DFT results

r²SCAN+D3(BJ) predicts that 1T-niobium ditelluride (at 0.5 GPa) has a volume of 26.5 Å³/atom. Experimentally, NbTe2 (C2/m) at ambient pressure has a volume of 26.20 Å³/atom (diffraction).

r²SCAN predicts that In₃Al₂SbAs₄ in R3m has a volume of 27.4 Å³/atom.

HSE06 predicts that AgHg2GaSe2S2 in Fmm2 has a volume of 25.5 Å³/atom.

HISS predicts that ZrTa₃Ge₂ (zirconium tantalum germanide) in Fmm2 has a volume of 17.2 Å³/atom.

rev-vdW-DF2 gives BaSrCaS3 in C2/m a volume of 27.6 Å³/atom.

HISS predicts that L11 PtPd in R-3m has a volume of 14.9 Å³/atom.

PET-OMAD-S (machine-learned potential) predicts that LiVTe₂ (lithium vanadium telluride) in P6₃/mmc (-1% biaxial strain in the (0001) plane) has a volume of 20.5 Å³/atom.

WC predicts that WPtRh intermetallic in I4mm has a volume of 14.8 Å³/atom.